Computed values

Ta6SnGe (space group Pm-3), Si substituting for Ge, 1 in 4
functional: PET-OMAD-S (machine-learned potential)
substitutional energy: -0.34 eV

AlGaIn2S6 (space group R3, rhombohedral), Sn_{In} defect (site 1 of 2), substitution level 1/6
functional: PBE0
remark: doubtful
total spin moment per cell: 0.500 Bohr magnetons
largest single-site spin moment (m_max): 0.130 Bohr magnetons

L12 SnPd3(111) surface, 13.8 Å thick film
functional: PBEsol
calculated E_gap: 0.00 eV

Sn3GeO8 (space group Cmmm, orthorhombic), vanadium atom occupying a Sn lattice site (site 1 of 2), substitution level 1/6
functional: r2SCAN
calculated maximum bandgap in the neighbourhood of the Fermi energy: 1.026 eV
calculated ε(lowest unoccupied) − ε(highest occupied): 1.026 eV

alpha-aluminum(001) surface, 12.1 Å thick film
functional: MEAM (force field)
E_surf: 0.85 J/m^2
measured: Al (fcc, Fm-3m): mean surface energy = 1.1 J/m²

Sn2STe(010) surface (space group Cm, monoclinic), 6.4 Å thick film
functional: PET-OMat-S (machine-learned potential)
E_surf: 0.32 J/m^2

ZrHf3Se8 (space group P2/m, monoclinic)
functional: HSE06@PBE
calculated E_gap: 0.92 eV

Pb5S4Se (space group C2/m, monoclinic)
functional: HSE06@PBE
calculated maximum bandgap in the neighbourhood of the Fermi energy: 0.579 eV
calculated ε(lowest unoccupied) − ε(highest occupied): 0.579 eV

GaTi2 (space group P6_3/mmc, hexagonal), neutral V_{Ti} defect (11-fold site), 36-atom supercell
functional: LDA
electronic DOS in a window of about ±0.4 eV centered on the Fermi energy: 1.101 states/eV per atom

Co3FeB2 (space group Fmm2, orthorhombic)
functional: PBE
electronic DOS in a window of about ±0.2 eV centered on the Fermi energy: 0.963 states/eV per atom
spin polarisation of the electronic states near the Fermi level: -49.72 %
largest single-site spin moment (m_max): 2.113 Bohr magnetons

Ni2GeSi(110) surface (space group Pmm2, orthorhombic), 4.6 Å thick film
functional: vdW-DF-cx
remark: doubtful: it includes the strain energy of another functional's geometry
E_surf: 1.33 J/m^2

AsSb3STe2Se3 (space group Cm), Ge substituting for Sb (next to 2 S, 2 Se and 1 Te), 1 in 9
functional: LDA
remark: doubtful: it includes the strain energy of another functional's geometry
substitutional energy: 0.26 eV

BiClF2 (space group P4/mmm, tetragonal)
functional: r2SCAN
remark: doubtful: the cell and its end members may not have kept one structure
E_mix (ref. BiF3 and BiCl3, both Pm-3m): -5.913 meV atom⁻¹

calcium cyanamide (space group R-3m, rhombohedral), neutral Ca_{i} defect, 32-atom supercell
functional: r2SCAN
maximum displacement of a host atom from its unrelaxed position: 0.691 Å

NiTiGeSi(100) surface (space group Pmn2_1, orthorhombic), 3.9 Å thick film
functional: PBE
E_vac − EF: 4.52 eV

ZnMg3S4 (space group Cmmm, orthorhombic)
functional: PBEsol
a-axis length: 7.263 Å
b: 10.30 Å
cell parameter along the c axis: 3.634 Å
mass per unit volume: 3.257 g/cm3
mean nearest-neighbor separation: 2.555 Å
S–neighbour distance averaged over the 6 closest atoms: 2.571 Å

Sn2GeHfO8 (space group Pmmm, orthorhombic)
functional: mBJ
calculated E_gap: 2.98 eV

Al3Ag (space group P4/mmm, tetragonal), Si_{Al} defect (next to 4 Ag and 8 Al), 8.33% Si doping, -1% biaxial strain in the (001) plane
functional: LAK
electronic DOS in a window of about ±0.4 eV centered on the Fermi energy: 0.335 states/eV per atom

zirconium dioxide, film with its surfaces parallel to the (010) planes, thickness ~8 Å, Hf replacing the outermost Zr atoms
functional: PBE
mean nearest-neighbor separation: 2.018 Å
thickness excluding van der Waals radii: 6.806 Å
dNN between a substituted site and the rest of the film: 1.913 Å

Al3Ga2InAs6 (space group Pm, monoclinic), Pb_{Ga} defect (site 1 of 2), substitution level 1/4
functional: PBEsol
remark: doubtful
total spin moment per cell: 0.213 Bohr magnetons
largest single-site spin moment (m_max): 0.024 Bohr magnetons

AlGaIn3As5 (space group R3m, rhombohedral)
functional: PBEsol
formation energy: -0.24 eV atom⁻¹

M'-yttrium tantalate(010) surface (space group P2/c, monoclinic), 16.3 Å thick film
functional: LDA
ionisation energy: 7.74 eV

magnesium bromide, 2D form
functional: HSE06
ionisation energy: 8.18 eV

Ti2SiGe(110) surface (space group P2/m, monoclinic), 9.1 Å thick film
functional: r2SCAN
remark: doubtful: it includes the strain energy of another functional's geometry
E_surf: 1.31 J/m^2

Ni2ScLuSb2 (space group R3m, rhombohedral), neutral V_{Lu} defect, 24-atom cell, chemical potentials of the pure elements
functional: PBEsol
E_form: 3.90 eV

Al3P2As(100) surface (space group Imm2, orthorhombic), 5.9 Å thick film
functional: HSE06
calculated E_gap: 0.96 eV

ferroelectric lithium niobate(11-20) surface (space group R3c, rhombohedral), 10.3 Å thick film
functional: PBE
ionisation energy: 7.03 eV

BeCo2Ti(110) surface (space group Fm-3m, cubic), 7.9 Å thick film
functional: PBE
E_surf: 2.51 J/m^2

selenium (space group P3_121, trigonal), neutral H_{i} defect, 27-atom cell, chemical potentials of the pure elements
functional: PBE
remark: doubtful: it includes the strain energy of another functional's geometry
E_form: 1.19 eV

indium monoselenide(010) surface (space group Pnnm, orthorhombic), 11.1 Å thick film
functional: LDA
E_vac − EF: 4.48 eV
measured: InSe (R3m): work function = 4.5 eV ((001) face, XPS secondary-electron cutoff)

iron monoboride (space group Cmcm, orthorhombic)
functional: PET-OMat-S (machine-learned potential)
cell volume per atom: 8.0 A^3/atom
measured: FeB (Pnma): volume = 8.23 Å³/atom (300 K, diffraction)

SnCuO2, 2D form
functional: PET-OMat-S (machine-learned potential)
remark: doubtful: the cell and its end members may not have kept one structure
alloy formation energy referenced to the corresponding SnO and CuO sheets: 24.85 meV atom⁻¹